Simulation summary

[vdW-DF] GaInNiLa (space group Cmmm, No. 65): formation energy = -0.45 eV atom⁻¹
[optB86b-vdW] Zn8PdV3 (space group P4/mmm, No. 123) (remark: not the ground state; doubtful): magnetization M = 0.05 Bohr magnetons per atom
[GGA-PBE] AgCsF2 (space group P4/mmm, No. 123) (remark: doubtful): harmonic average of the effective mass of holes over crystal directions = 1.880 m₀
[GGA-PBEsol] B2 MnV: bulk modulus B0 = 265 GPa
[PET-MAD-S 1.6+D3(BJ) (machine-learned potential)] ordered GaSb0.25As0.75 (space group P-43m, No. 215): mean atomic volume = 23.9 A^3/atom
[PET-OMAD-S (machine-learned potential)] AlB2-type niobium diboride (space group P6/mmm, No. 191): lowest zone-center optical phonon frequency (negative if imaginary) = 402.5 cm^-1
[GGA-PBEsol] Ge2Au2Te5 (space group P3m1, No. 156), P3m1 order with 14% unlike pairs: average DOS within approximately ±0.4 eV of the Fermi level = 0.418 states/eV per atom, energy difference ΔE with respect to the P-3m1 arrangement having 29% dissimilar-atom pairs = -10.26 meV atom⁻¹
[PBE0@PBE] Si2COS (space group Cc), -2.4% uniaxial strain along [010]: calculated direct band gap = 4.727 eV
[HSE06 hybrid DFT] Ti2Ba3O7 (space group Fmm2, No. 42): calculated direct band gap = 3.644 eV
[GGA-PBEsol] Cr4CaO8 (space group R-3m, No. 166): density = 3.952 g/cc, mean nearest-neighbour distance = 1.966 angstrom, lattice constant a = 5.773 angstrom, lattice parameter c = 16.42 angstrom, average distance from the Cr site to its 6 nearest neighbors = 1.940 angstrom
[r²SCAN+rVV10] SrTiO3 (strontium titanium trioxide) (space group P4mm, No. 99) (remark: doubtful): mean atomic volume = 11.9 A^3/atom [experimental value: SrTiO3 (Pm-3m): volume = 11.91 Å³/atom (diffraction)]
[PET-OMAD-S (machine-learned potential)] PbCu2SrSe4 (space group Ama2, No. 40): bulk modulus B0 = 39 GPa
[GGA-PBEsol] Sn2GeSiO8 (space group P2/m), -2% biaxial strain in the (001) plane (remark: without LO-TO splitting): highest phonon wavenumber at q = 0 (without LO–TO splitting) = 845 cm^-1
[GGA-PBEsol] hexagonal zinc monosulfide: bulk modulus B0 = 78 GPa [experimental value: bulk modulus = 76 GPa (single crystal)]
[GGA-PBE] ordered Pt2Ge1.5Si1.5 (space group Pm, No. 6), +6.75% shear strain between [100] and [001]: average DOS within approximately ±0.4 eV of the Fermi level = 0.261 states/eV per atom
[RPBE+D3] α-quartz-type gallium(III) arsenate: calculated band-gap energy = 3.23 eV
[GGA-PBE] omeiite (OsAs2) (space group Pnnm, No. 58): bulk modulus B0 = 165 GPa
[GGA-PBEsol] SnIn4Ag3 (space group Pm, No. 6): average distance from the Sn site to its 5 nearest neighbors = 2.988 angstrom
[GGA-PBEsol] awaruite (FeNi3), on the lattice of Ni3Al: magnetization M = 1.17 Bohr magnetons per atom [experimental value: unstrained FeNi3 (Cu3Au type, Pm-3m): saturation moment per atom = 1.2 μB (0 K, ordered state)]
[GGA-PBE] ordered Ga0.5Al0.5P (space group P-4m2, No. 115) (remark: doubtful): electron effective mass m* = 0.48 m₀
[GGA-PBEsol] Mo4NbTaP6 (space group Cm, No. 8), -4.5% biaxial strain in the (100) plane: energy difference ΔE with respect to the unstrained lattice = 80.96 meV atom⁻¹, average in-plane stress (tensile positive) = -19.51 GPa
[GGA-PBE] Al5CuTaW (space group P4/mmm, No. 123): calculated band-gap energy = 0.00 eV
[GGA-PBE] TiVMn (space group Imma), on the lattice of ZrVMn: mean nearest-neighbour distance = 2.658 angstrom, average distance from the Ti site to its 16 nearest neighbors = 3.011 angstrom
[vdW-DF] HgSiN2 (space group P-6m2, No. 187): calculated band-gap energy = 0.00 eV